First-principles data

| formula | symmetry | case | theory | result | observed |
|---|---|---|---|---|---|
| Cu3CTe | Pmmm | - | PBE | a-axis lattice constant 3.103 angstrom; unit cell dimension b 3.852 angstrom; lattice parameter c 6.560 angstrom; D_calc 6.995 g cm⁻³; mean NN distance 2.131 angstrom | - |
| CaLa2FeO6 | R-3 | uniaxially strained by +0.5% along [0001] | PBEsol | a-axis lattice constant 5.757 angstrom; lattice parameter c 13.29 angstrom; D_calc 6.136 g cm⁻³; mean NN distance 2.025 angstrom; minimum first-shell coordination distance d_min of Fe 1.891 angstrom; longest Fe–X distance (X = first-shell neighbor) 1.891 angstrom | - |
| SrNi3Pb4O12 | R3 | - | PBE+U | a-axis lattice constant 11.36 angstrom; lattice parameter c 7.137 angstrom | - |
| monoclinic AlNbO4 | C2/m | +1.2% uniaxial strain along [100] | PBEsol | a-axis lattice constant 12.30 angstrom; unit cell dimension b 3.750 angstrom; lattice parameter c 6.462 angstrom; D_calc 4.310 g cm⁻³; mean NN distance 1.864 angstrom; minimum first-shell coordination distance d_min of Nb 1.795 angstrom | AlNbO4 (C2/m): a = 12.156, b = 3.735, c = 6.489 Å (X-ray powder diffraction, on the paper's own axes) |
| CaMg3H8 | Immm | 4.5 GPa | PBEsol | a-axis lattice constant 6.264 angstrom; unit cell dimension b 6.140 angstrom; lattice parameter c 6.428 angstrom; D_calc 1.626 g cm⁻³; mean NN distance 1.901 angstrom; minimum first-shell coordination distance d_min of H 1.842 angstrom | - |
| Al2SeS | Pmn2_1 | uniaxially strained by +1.6% along [100] | PBE | a-axis lattice constant 3.805 angstrom; unit cell dimension b 9.343 angstrom; lattice parameter c 5.765 angstrom; D_calc 2.674 g cm⁻³; mean NN distance 2.394 angstrom; minimum first-shell coordination distance d_min of Se 2.460 angstrom | - |
| SnSiGe2 | P3m1 | (0001) in-plane biaxial strain of +0.75% | PBEsol | a-axis lattice constant 4.132 angstrom; lattice parameter c 20.31 angstrom; D_calc 4.845 g cm⁻³; mean NN distance 2.483 angstrom; minimum first-shell coordination distance d_min of Sn 2.582 angstrom; longest Sn–X distance (X = first-shell neighbor) 2.655 angstrom | - |
| Hg2SeTe | R3m | - | PBEsol | a-axis lattice constant 4.474 angstrom; lattice parameter c 21.90 angstrom; D_calc 7.974 g cm⁻³; mean NN distance 2.695 angstrom | - |
| rhombohedral bismuth triselenide | R-3m | - | PBE+D3(BJ) | a-axis lattice constant 4.145 angstrom; lattice parameter c 28.42 angstrom; D_calc 7.714 g cm⁻³; mean NN distance 2.906 angstrom | a = 4.14, c = 28.6 Å (Sb2Te3 type), density 7.704 g/cm³ (paraguanajuatite, X-ray density from synthetic cell, X-ray cell) |
| D019 MoCo3 | P63/mmc | - | PBE | a-axis lattice constant 5.103 angstrom; lattice parameter c 4.084 angstrom; D_calc 9.835 g cm⁻³; mean NN distance 2.497 angstrom | a = 5.13 Å (Ni3Sn type) |
| Be2Si | Fm-3m | - | PBEsol | a-axis lattice constant 5.257 angstrom; D_calc 2.108 g cm⁻³; mean NN distance 2.276 angstrom; minimum first-shell coordination distance d_min of Si 2.276 angstrom; longest Si–X distance (X = first-shell neighbor) 2.276 angstrom | - |
| Zn2SeTe | P3m1 | 8 GPa | PBEsol | a-axis lattice constant 3.977 angstrom; lattice parameter c 6.576 angstrom; D_calc 6.220 g cm⁻³; mean NN distance 2.403 angstrom | - |
| In2PCl | P-6m2 | 2 GPa | rev-vdW-DF2 | a-axis lattice constant 4.118 angstrom; lattice parameter c 16.45 angstrom; D_calc 4.068 g cm⁻³; mean NN distance 2.638 angstrom; minimum first-shell coordination distance d_min of In 2.465 angstrom; longest In–X distance (X = first-shell neighbor) 2.812 angstrom | - |
| V7NiO12F4 | Cm | - | PBE+U | a-axis lattice constant 8.946 angstrom; unit cell dimension b 6.562 angstrom; lattice parameter c 8.944 angstrom; ∠(a, c) of the conventional cell 93.10 deg | - |
| LiAuRe2O8 | I-4 | - | PBEsol | a-axis lattice constant 5.384 angstrom; lattice parameter c 10.84 angstrom; D_calc 7.442 g cm⁻³; mean NN distance 1.847 angstrom | - |
| tellurium-I | - | - | PBE+D3(BJ) | a-axis lattice constant 4.311 angstrom; lattice parameter c 5.974 angstrom; D_calc 6.612 g cm⁻³; mean NN distance 2.917 angstrom | a = 4.457, c = 5.927 Å (trigonal (A8)), density 6.25 g/cm³ (metallic, 293 K) |
| Y2Re4SiGeC2 | Amm2 | (001) in-plane biaxial strain of +0.8% | PBE | a-axis lattice constant 7.435 angstrom; unit cell dimension b 4.000 angstrom; lattice parameter c 10.82 angstrom; D_calc 10.81 g cm⁻³; mean NN distance 2.217 angstrom; minimum first-shell coordination distance d_min of Y 2.760 angstrom | - |
| ZrSi2O6 | C2 | -2% uniaxial strain along [100] | PBE | a-axis lattice constant 9.782 angstrom; unit cell dimension b 5.016 angstrom; lattice parameter c 5.949 angstrom; D_calc 2.770 g cm⁻³; mean NN distance 1.668 angstrom; minimum first-shell coordination distance d_min of Si 1.627 angstrom | - |
| MoSn2 | P6_222 | (0001) in-plane biaxial strain of -0.8% | PBEsol | a-axis lattice constant 5.137 angstrom; lattice parameter c 7.450 angstrom; D_calc 9.755 g cm⁻³; mean NN distance 2.887 angstrom; minimum first-shell coordination distance d_min of Sn 2.887 angstrom; longest Sn–X distance (X = first-shell neighbor) 3.008 angstrom | - |
| Cd2TeSe | P-4m2 | (001) in-plane biaxial strain of -1.5% | PBE | a-axis lattice constant 4.456 angstrom; lattice parameter c 6.504 angstrom; D_calc 5.547 g cm⁻³; mean NN distance 2.728 angstrom; minimum first-shell coordination distance d_min of Te 2.822 angstrom; longest Te–X distance (X = first-shell neighbor) 2.822 angstrom | - |
| Mo4SSeTe6 | P3m1 | (0001) in-plane biaxial strain of -0.8% | r2SCAN+rVV10 | a-axis lattice constant 3.438 angstrom; lattice parameter c 27.78 angstrom; D_calc 7.360 g cm⁻³; mean NN distance 2.639 angstrom; minimum first-shell coordination distance d_min of S 2.454 angstrom; longest S–X distance (X = first-shell neighbor) 2.454 angstrom | - |
| Mg2HgZnO4 | P4/mmm | - | r²SCAN | a-axis lattice constant 4.480 angstrom; lattice parameter c 4.466 angstrom; D_calc 7.012 g cm⁻³; mean NN distance 2.233 angstrom; minimum first-shell coordination distance d_min of Mg 2.233 angstrom; longest Mg–X distance (X = first-shell neighbor) 2.240 angstrom | - |
| Sn3Ge3Si4 | Imm2 | - | PBE | a-axis lattice constant 4.140 angstrom; unit cell dimension b 4.178 angstrom; lattice parameter c 29.73 angstrom; D_calc 4.433 g cm⁻³; mean NN distance 2.510 angstrom; minimum first-shell coordination distance d_min of Sn 2.594 angstrom | - |
| Li2La2Hf3Se10 | I4/mmm | 4 GPa | PBEsol | a-axis lattice constant 5.062 angstrom; lattice parameter c 29.30 angstrom; D_calc 7.154 g cm⁻³; mean NN distance 2.601 angstrom; mean Hf-site bond distance (CN = 6) 2.575 angstrom | - |
| Ga4P3As | Amm2 | uniaxially strained by +0.75% along [100] | PBEsol | a-axis lattice constant 3.915 angstrom; unit cell dimension b 7.768 angstrom; lattice parameter c 10.94 angstrom; D_calc 4.459 g cm⁻³; mean NN distance 2.366 angstrom; minimum first-shell coordination distance d_min of P 2.351 angstrom | - |
| gallium monoselenide | I4/mcm | uniaxially strained by -2.4% along [110] | r²SCAN | a-axis lattice constant 7.726 angstrom; lattice parameter c 6.290 angstrom; D_calc 5.264 g cm⁻³; mean NN distance 2.606 angstrom; minimum first-shell coordination distance d_min of Ga 2.424 angstrom; longest Ga–X distance (X = first-shell neighbor) 3.298 angstrom | unstrained GaSe (hexagonal, P63/mmc): density 5.03 g/cm³ |
| LiAg2Al | Fm-3m | - | PBEsol | a-axis lattice constant 6.238 angstrom; D_calc 6.833 g cm⁻³; mean NN distance 2.701 angstrom | a = 6.316 Å (diffraction) |
| GeSi7 | Cm | 2 GPa | PBEsol | a-axis lattice constant 12.71 angstrom; unit cell dimension b 3.836 angstrom; lattice parameter c 6.637 angstrom; D_calc 2.806 g cm⁻³; mean NN distance 2.339 angstrom; minimum first-shell coordination distance d_min of Si 2.328 angstrom | - |
| Cd3ZnS4 | P3m1 | (0001) in-plane biaxial strain of +1.2% | LDA | a-axis lattice constant 4.017 angstrom; lattice parameter c 12.99 angstrom; D_calc 4.856 g cm⁻³; mean NN distance 2.422 angstrom; minimum first-shell coordination distance d_min of S 2.294 angstrom; longest S–X distance (X = first-shell neighbor) 2.494 angstrom | - |
| strontium aluminum tantalate | P4/mmm | (001) in-plane biaxial strain of +1.5% | r²SCAN | a-axis lattice constant 3.991 angstrom; lattice parameter c 7.734 angstrom; D_calc 6.459 g cm⁻³; mean NN distance 2.090 angstrom; minimum first-shell coordination distance d_min of Ta 1.950 angstrom; longest Ta–X distance (X = first-shell neighbor) 1.995 angstrom | - |
| Al2PAs | R3m | uniaxially strained by +1.5% along [0001] | PBEsol | a-axis lattice constant 3.929 angstrom; lattice parameter c 19.61 angstrom; D_calc 3.038 g cm⁻³; mean NN distance 2.403 angstrom; minimum first-shell coordination distance d_min of As 2.437 angstrom; longest As–X distance (X = first-shell neighbor) 2.476 angstrom | - |
| In2SeS | P-6m2 | - | PBE+D3(BJ) | a-axis lattice constant 3.967 angstrom; lattice parameter c 16.33 angstrom; D_calc 5.085 g cm⁻³; mean NN distance 2.600 angstrom; minimum first-shell coordination distance d_min of Se 2.644 angstrom; longest Se–X distance (X = first-shell neighbor) 2.644 angstrom | - |